First-principles data

crystal, symmetry, case, functional, remark, result, experimental value
LaAg, Pm-3m, -, DFT (LDA), -, bulk elastic modulus 65 GPa, "bulk modulus = 48.9 GPa (270 K, from measured elastic constants)"
LuTe3, Cmcm, -, r2SCAN+rVV10, -, elastic shear modulus 25 GPa; modulus of elasticity in tension 63 GPa, -
YGe2, Cmmm, -, DFT-PBEsol, -, net magnetic moment μ 0.00 μ_B/atom, -
TmRuP, #189, (11-21)-oriented surface, RPBE, -, N adsorption energy (RPBE) -0.47 eV, -
Ag2TeO3, P21/c, -, r2SCAN+rVV10, -, net magnetic moment μ 0.00 μ_B/atom, -
AgIn2I3, #62, -, DFT (r2SCAN), -, calculated energy gap 2.18 eV, -
SrO3, #41, Rb_Sr, "r2SCAN, against HSE06's band edges", -, distance of the deepest charge transition level from the closer band edge 1.45 eV; dopant acceptor ionisation energy from the valence-band edge 1.45 eV, -
CdZr4N3, #194, "neutral v_N, N-rich chemical potentials", DFT (r2SCAN), -, formation energy 3.53 eV, -
wurtzite-stannite Cu2CdGeS4, #31, "gap: HSE06, wavelength: 589, thickness: 500", "r2SCAN with independent particles and HSE06's gap, at long wavelengths", -, independent-particle refractive index in the long-wavelength limit 2.59; IPA birefringence Δn(0) in the static limit 0.079, -
Sc3TiO6, Ia-3, -, DFT (r2SCAN), the magnetic order is undecided, net magnetic moment μ 0.10 μ_B/atom, -
Y2GaSbO7, #74, -, DFT (r2SCAN), -, density 6.04 g/cm3; E_hull (compound itself excluded from the hull) 2 meV atom⁻¹; cohesive energy of the solid 5.87 eV per atom, -
Ti2V2C3, C2/m, -, r2SCAN+rVV10, -, elongation ratio of the Wulff shape 1.03; flatness of the crystal's equilibrium form 1.053; percentage area of the main crystallographic form in the equilibrium habit 63 %; weighted surface energy γ̄ (Wulff shape) 2.52 J/m²; E_form (5 nm NP) -0.596 eV per atom; equilibrium crystal shape (ECS) sphericity Ψ 0.84, -
AlGeSe3, P-31m, -, DFT (r2SCAN), -, ε_∞ (r2SCAN) 7.19, -
Sr4MnSn5O16, #12, -, r2SCANh, -, calculated direct gap E_g^dir 3.39 eV; calculated band gap including spin-orbit coupling 3.19 eV; density 5.53 g/cm3; E_hull (compound itself excluded from the hull) 144 meV atom⁻¹, -
TlZnAsO4, #4, -, hybrid DFT (HSE06), -, calculated direct gap E_g^dir 4.58 eV, -
Nb3C2, #71, -, DFT (r2SCAN), -, net magnetic moment μ 0.00 μ_B/atom, -